Simulation summary

Within r2SCAN+rVV10, NaInTe₂ in I4/mcm is found to have a formation enthalpy of -0.73 eV atom⁻¹.
Within HSEsol, Ag2Ga2Te3S in C2 is found to have a formation enthalpy of -0.41 eV atom⁻¹.
Cu2ZnGeTe3S in Cm was studied in HSE06, where its formation enthalpy equals -0.35 eV atom⁻¹.
Li₃Cd₈ in R3̄m was studied in r2SCAN+rVV10, where its formation enthalpy equals -0.17 eV atom⁻¹.
VAs in Cmcm was studied in r2SCAN, where its formation enthalpy equals -0.66 eV atom⁻¹.
PbZn₂SiN₄ in Pmn2₁ was studied in HSE06, where its formation enthalpy equals -0.16 eV atom⁻¹.
Within r2SCAN, ScTa₅C₅ in C2/m is found to have a formation enthalpy of -0.74 eV atom⁻¹.
Within HSEsol, Y2ZrO5 in Pnma is found to have a formation enthalpy of -3.77 eV atom⁻¹.
ThW₂O₈ in C2/c was studied in r2SCAN, where its formation enthalpy equals -2.81 eV atom⁻¹. In experiments on ThW2O8 (phase not stated), the formation enthalpy is -710.8 kcal/mol, or -2.802 eV/atom.
Within r2SCAN, La₅Pt₂Al₃ in Cmcm is found to have a formation enthalpy of -0.76 eV atom⁻¹.
Within PBEsol, hexagonal Ni₃Sn is found to have a formation enthalpy of -0.22 eV atom⁻¹. Experiment gives Ni3Sn (P63/mmc) a formation enthalpy of -93.8 kJ/mol.
CsPbLaF₆ in I4mm was studied in PBE0, where its formation enthalpy equals -3.36 eV atom⁻¹.
Within r2SCAN+U, Lu₂Mn₂O₇ in Fd3̄m is found to have a formation enthalpy of -2.89 eV atom⁻¹.
Within r2SCAN, Y₂In₂S in R3̄m is found to have a formation enthalpy of -1.06 eV atom⁻¹.
Within r2SCAN+rVV10, BaSr₂MgSi₂O₈ in P3̄m1 is found to have a formation enthalpy of -3.33 eV atom⁻¹.
Fe₈Ga₂Sn in C2/m was studied in r2SCAN, where its formation enthalpy equals -0.01 eV atom⁻¹.
Within r2SCAN, Sc2RuZn3 in R-3m is found to have a formation enthalpy of -0.46 eV atom⁻¹.
Within r2SCAN+U, Gd₂Mo₄O₁₅ in P1̄ is found to have a formation enthalpy of -2.47 eV atom⁻¹.
LiYGe in P6̄2m was studied in r2SCAN, where its formation enthalpy equals -0.82 eV atom⁻¹.
Within r2SCAN, DyNi3Be2 in P6/mmm is found to have a formation enthalpy of -0.47 eV atom⁻¹.
Within B3LYP, cubic BaZrO₃ is found to have a formation enthalpy of -3.59 eV atom⁻¹. Experimentally, it has a formation enthalpy of -1779.5 kJ/mol (298 K).
Within r2SCAN, HfAs in P2₁3 is found to have a formation enthalpy of -0.96 eV atom⁻¹.
Li₂SiO₃ in Cmc2₁ was studied in r2SCAN, where its formation enthalpy equals -2.73 eV atom⁻¹. Experiment gives Li2SiO3 (Cmc21) a formation enthalpy of -1649.5 kJ/mol, or -2.8493 eV/atom (single crystal, 298.15 K).
MgGeP2 in I-42d was studied in HSE06, where its formation enthalpy equals -0.39 eV atom⁻¹.